DFT results

Ba2NiPtO6 (P3m1, no. 156) by PBEsol => calculated min. direct gap 1.048 eV
AlGaS3 (Pmm2, no. 25) by HSE03 => calculated min. direct gap 2.682 eV
AlSBr (R3m, no. 160) by r²SCAN+D3(BJ) => calculated min. direct gap 3.189 eV
ordered W0.75Mo0.25O3 (Pmm2, no. 25), at p = 12 GPa by PBEsol => calculated min. direct gap 0.362 eV
LiAuSe (Cmcm, no. 63) by LDA (remark: doubtful: it relaxed to a cell whose proportions differ from the given one's by over 8%) => calculated min. direct gap 1.287 eV
C22H24O4 (P-1, no. 2) by HSE06+D3(BJ) (remark: doubtful: the cell isn't fully relaxed) => calculated min. direct gap 3.567 eV, m_h* (harmonic average over directions) 8.640 mₑ
BeTe (P42/mnm, no. 136) by CAM-B3LYP => calculated min. direct gap 5.708 eV; vs measured: BeTe (F-43m): smallest direct gap = 4.2 eV
C20H24N4O10 (P-1, no. 2) by HSE06+D3 => calculated min. direct gap 3.047 eV
CdHgZn2S4 (I-42m, no. 121), under uniaxial strain of +2% in the [001] direction by GLLB-SC => calculated min. direct gap 1.961 eV
RbCl3 (R-3m) by evGW@r²SCAN => calculated min. direct gap 7.503 eV
β-cristobalite SiO2 (I-42d, no. 122), [100]–[001] shear strain: +2.25% by revPBE0 => calculated min. direct gap 8.438 eV, E(ε) − E(0) 0.610 meV/atom, stress in shear 0.706 GPa; vs measured: unstrained SiO2 (P42/mnm): optical gap = 8.75 eV (single crystal, 290 K, optical absorption threshold)
LuAgS2 (I41md, no. 109) by BLYP+D3 (remark: doubtful) => calculated min. direct gap 2.525 eV
C20H14N2S6 (P21/c, no. 14) by DD-RSH-CAM => calculated min. direct gap 2.548 eV
C4H16Cl6N2Pt (Immm, no. 71), under uniaxial strain of -0.8% in the [100] direction by HSE06+D3(BJ) => calculated min. direct gap 3.575 eV
C3H6Cl6Si3 (P-1, no. 2) by rVV10 => calculated min. direct gap 5.157 eV
Mg4Cd4S7Se (P3m1) by GLLB-SC => calculated min. direct gap 3.336 eV